Computed values

When omega-titanium is calculated with PBEsol, the phonon-limited in-plane resistivity ρ$_{ab}$ at 300 K is 50.82 μΩ cm, the phonon-limited electrical resistivity ρ$_c$ at 300 K is 50.19 μΩ cm, the λ$_{ep}$ is 0.472 and the electronic mean free path at T = 300 K is 3.213 nm. As measured, Ti (hcp (α), P63/mmc) has a resistivity of 46.9 μΩ cm (single crystal, in the basal plane, 300 K). As measured, Ti (hcp, P63/mmc) has an electron–phonon coupling constant of 0.38. As measured, Ti (hexagonal, P63/mmc) has a resistivity of 48 μΩ cm (single crystal, along c, 298 K).
When rhombohedral AlInNSb (R3m, #160) (at the lattice parameters of InGaNSb) is calculated with PBEsol (remark: doubtful), the phonon-limited in-plane resistivity ρ$_{ab}$ at 300 K is 36.08 μΩ cm, the phonon-limited electrical resistivity ρ$_c$ at 300 K is 58.97 μΩ cm, the λ$_{ep}$ is 0.385 and the electronic mean free path at T = 300 K is 9.358 nm.
When titanium tin carbide MAX phase (P6$_3$/mmc, #194) is calculated with r2SCAN, the phonon-limited in-plane resistivity ρ$_{ab}$ at 300 K is 11.29 μΩ cm, the phonon-limited electrical resistivity ρ$_c$ at 300 K is 28.00 μΩ cm, the λ$_{ep}$ is 0.270 and the electronic mean free path at T = 300 K is 9.909 nm.
When hexagonal Cu$_2$InSb (P$\bar{6}$m2, #187) is calculated with r2SCAN, the phonon-limited in-plane resistivity ρ$_{ab}$ at 300 K is 6.965 μΩ cm, the phonon-limited electrical resistivity ρ$_c$ at 300 K is 10.95 μΩ cm, the λ$_{ep}$ is 0.319 and the electronic mean free path at T = 300 K is 15.80 nm.
When Cu3Au-type Rh$_3$Hf (under biaxial strain of -1.2% in the (001) plane) is calculated with PBEsol, the phonon-limited in-plane resistivity ρ$_{ab}$ at 300 K is 10.47 μΩ cm, the phonon-limited electrical resistivity ρ$_c$ at 300 K is 10.93 μΩ cm, the λ$_{ep}$ is 0.352 and the electronic mean free path at T = 300 K is 8.213 nm.
We ran PBEsol on Hf2TiCN2 (P3m1) and found that its phonon-limited in-plane resistivity ρ$_{ab}$ at 300 K is 15.54 μΩ cm, its phonon-limited electrical resistivity ρ$_c$ at 300 K is 20.87 μΩ cm and its electronic mean free path at T = 300 K is 6.023 nm.
When NiZn3 (P4/mmm) (on the lattice of NiCu3) is calculated with PBEsol, the phonon-limited in-plane resistivity ρ$_{ab}$ at 300 K is 4.461 μΩ cm, the phonon-limited electrical resistivity ρ$_c$ at 300 K is 3.235 μΩ cm, the λ$_{ep}$ is 0.202 and the electronic mean free path at T = 300 K is 20.46 nm.
When rock-salt ScAs (Fm-3m) (+2% biaxial strain in the (001) plane, other dimensions held) is calculated with PBEsol, the phonon-limited in-plane resistivity ρ$_{ab}$ at 300 K is 17.56 μΩ cm, the phonon-limited electrical resistivity ρ$_c$ at 300 K is 15.46 μΩ cm, the λ$_{ep}$ is 0.124 and the electronic mean free path at T = 300 K is 25.19 nm. Experiment gives unstrained ScAs (Fm-3m) a resistivity of 219 μΩ cm (powder, 300 K, four-lead).
We ran r2SCAN on tetragonal AlRu$_2$Ti (P4/mmm, #123) and found that its phonon-limited in-plane resistivity ρ$_{ab}$ at 300 K is 12.64 μΩ cm, its phonon-limited electrical resistivity ρ$_c$ at 300 K is 7.838 μΩ cm, its λ$_{ep}$ is 0.280 and its electronic mean free path at T = 300 K is 10.89 nm.
We ran PBEsol on rock salt tin arsenide (uniaxially strained by +2% along [001]) and found that its phonon-limited in-plane resistivity ρ$_{ab}$ at 300 K is 7.972 μΩ cm, its phonon-limited electrical resistivity ρ$_c$ at 300 K is 10.54 μΩ cm, its λ$_{ep}$ is 0.532 and its electronic mean free path at T = 300 K is 11.04 nm. When unstrained SnAs (Fm-3m) is measured, the resistivity is 50 μΩ cm (298 K) and the electron–phonon coupling constant is 0.62 (by McMillan's formula, from transport and heat capacity measurements).
We ran r2SCAN on D022 titanium trialuminide (I4/mmm, #139) (under 9 GPa) and found that its phonon-limited in-plane resistivity ρ$_{ab}$ at 300 K is 7.616 μΩ cm, its phonon-limited electrical resistivity ρ$_c$ at 300 K is 8.192 μΩ cm, its λ$_{ep}$ is 0.151 and its electronic mean free path at T = 300 K is 18.90 nm. As measured, TiAl3 (I4/mmm) has a resistivity of 20 μΩ cm (film, approximate value).
We ran PBEsol on trigonal WZrN (P3m1, #156) (remark: doubtful) and found that its phonon-limited in-plane resistivity ρ$_{ab}$ at 300 K is 20.68 μΩ cm, its phonon-limited electrical resistivity ρ$_c$ at 300 K is 15.86 μΩ cm, its λ$_{ep}$ is 0.422 and its electronic mean free path at T = 300 K is 7.290 nm.